First-principles data

AgCdCuSiTe4 (I-4, #82), +2% biaxial strain in the (110) plane, other dimensions held | HSE | calculated lowest direct bandgap 1.006 eV | energy difference ΔE with respect to the unstrained lattice 7.508 meV/atom | direction-averaged in-plane stress σip (positive for tension) 1.926 GPa
tungsten digermanide (I4/mmm, #139) | HISS+SOC | volume 14.7 Å3/atom
Hf2NZn (R-3m, #166), +2.4% biaxial strain in the (0001) plane | PET-OMat-S (machine-learned potential) | frequency of the lowest Γ-point optical mode (negative values denote imaginary frequencies) 103.0 cm⁻¹
AgCl4K3 (Cmmm, #65) | GGA-PBEsol | heat of formation -1.57 eV atom⁻¹
C3Si2Ti (P3m1, #156), -1% uniaxial strain along [0001] | evGW0@r2SCAN | calculated lowest direct bandgap 1.989 eV
C16 NiZr2 | MS-PBEl | density of states N(E) averaged over approximately EF ± 0.4 eV 1.111 states/eV per atom
As7B2Ga2In3 (R3m, #160) | GGA-PBEsol | frequency of the lowest Γ-point optical mode (negative values denote imaginary frequencies) 29.53 cm⁻¹
O8Pd4Sr (R-3m, #166) | HSE | heat of formation -0.61 eV atom⁻¹
BaMgTl3 (I-4m2, #119) | mBEEF | volume 31.1 Å3/atom
FH2K2Na (Cm, #8), +1.2% biaxial strain in the (001) plane | GW (G0W0@r2SCAN) | calculated energy gap 6.09 eV
ordered InSbS1.5Se1.5 (R3m, #160), on the lattice of Bi2Sb2S3Se3 | HSE06+D3(BJ) | calculated lowest direct bandgap 1.500 eV
In2Mg (R32, #155) | r²SCAN | ρph(300 K) in the ab plane 12.77 micro-ohm cm | phonon-limited electrical resistivity ρc at 300 K 12.24 micro-ohm cm | λep 0.931 | conduction-electron mean free path at 300 K 7.199 nm
NiInSn (Ima2) | SG4 | density of states N(E) averaged over approximately EF ± 0.4 eV 0.427 states/eV per atom
Nb3Ta4 (R-3m, #166) | mBEEF | heat of formation 0.00 eV atom⁻¹
AuAlSeTe (I212121) | SOGGA (remark: doubtful: the gap is so narrow that the bands may be inverted) | hole conductivity effective mass (directional harmonic mean) 0.091 m_0
As7NSi4 (R3, #146) | r2SCAN+rVV10 | heat of formation 0.09 eV atom⁻¹
NiPt (R-3m) | EAM (force field) | frequency of the lowest Γ-point optical mode (negative values denote imaginary frequencies) 109.2 cm⁻¹
HfSiTa (Fmmm, #69) | PET-OMAD-S (machine-learned potential) | compression modulus 161 GPa
OsTa2 (P-3m1, #164) | GGA-PBEsol | heat of formation -0.30 eV atom⁻¹
In4NAs3 (P3m1), at 6 GPa | AM05 | calculated energy gap 0.00 eV
Hf2MgSn (P4/mmm, #123) | GGA-PBEsol | heat of formation -0.21 eV atom⁻¹
C2Nb3P2Ti (P3m1, #156) | optPBE-vdW | volume 13.6 Å3/atom
AuPd2V (P4/mmm, #123), +1.5% uniaxial strain along [100] | r²SCAN | unit-cell parameter c 7.832 angstrom | crystallographic density Dx 12.63 g cm⁻³ | average nearest-neighbor distance 2.674 angstrom | d_min(Au–first shell) 2.759 angstrom | longest Au–X distance (X = first-shell neighbor) 2.911 angstrom | mean transverse strain ε_trans -0.470 %
MoS8Sn2Zr (C2/m, #12) | r²SCAN | volume 23.3 Å3/atom
magnesium metagermanate (C2/m, #12) | LDA+U | calculated energy gap 2.77 eV [experiment: MgGeO3 (Pbca): optical gap 5.68 eV (polycrystal, 295 K, diffuse reflectance)]
At3Ca5P3Sr (Cm, #8), at 4.5 GPa | GGA-PBEsol | volume 27.5 Å3/atom
PPdY (P6_3/mmc, #194), +2% biaxial strain in the (0001) plane | PET-OMat-S (machine-learned potential) | volume 19.4 Å3/atom
strontium stannate (R-3c, #167) | vdW-DF3-opt1 | volume 13.4 Å3/atom [experiment: SrSnO3 (Pnma): volume 13.07 Å³/atom (diffraction)]
Cu4Ni2Sb3Sn3 (R32, #155), +1% biaxial strain in the (11-20) plane | MGGAC | density of states N(E) averaged over approximately EF ± 0.4 eV 0.384 states/eV per atom
AsMg2SbSr (P3m1, #156) | GGA-PBEsol | volume 27.0 Å3/atom
Sb2Zn (Pna2_1, #33) | HSE | frequency of the lowest Γ-point optical mode (negative values denote imaginary frequencies) 40.44 cm⁻¹
In2N4ScY (Pmm2, #25), -3% uniaxial strain along [001], other dimensions held | GGA-PBEsol | calculated lowest direct bandgap 1.888 eV